[r²SCAN] cubic RuSr2H6 (Fm-3m): D_calc = 4.29 g/cm^3, decomposition energy ΔE_d (compound minus competing phases) = -260 meV atom⁻¹, cohesive energy (E_coh) = 3.36 eV/atom [measured: density 4.25 g/cm³ (fluorite-type metal lattice)]
[r2SCAN+U] monoclinic V4Mn3Cs4O15 (C2/m): E_form = -2.3 eV/atom
[HSE] rhombohedral Ag3Rb3P2 (R-3m): net spin moment = 0.0 μ_B/atom
[r²SCAN] tetragonal OsBrF5 (P4/n) (remark: the magnetic order is undecided): largest atomic magnetic moment = 0.97 μ_B, magnetization = 0.18 T, magnitude of the spin polarization at the Fermi level = 100 %, energy of the lowest non-ferromagnetic order relative to the ferromagnetic state = 0.0 meV per magnetic atom
[GGA-PBE] orthorhombic CaLi2GeO4 (Pmn21): calculated smallest direct gap = 4.15 eV
[r2SCAN+rVV10] RbNbO3 (P4mm): E_form = -2.8 eV/atom
[r2SCAN+U] orthorhombic CoKO2 (Pna21): E_form = -1.4 eV/atom
[r2SCAN linear response, Monte Carlo] Ni2SeS (P-6m2): T_N (linear response) = 625 K
[r2SCAN, on the structure from r2SCAN+rVV10] orthorhombic Ag2Rb2SiS4 (Fddd): r2SCAN electronic dielectric constant ε_∞ = 4.34
[GGA-PBE] Rb2GeF6 (P-3m1): net spin moment = 0.0 μ_B/atom
[r2SCAN+rVV10] orthorhombic SnAg2BaSe4 (I222): V/N = 28 Å³ per atom [measured: volume 27.81 Å³/atom (298 K, diffraction)]
[r2SCAN+rVV10] hexagonal BaCuCO3F2 (P63/m): E_form = -2.4 eV/atom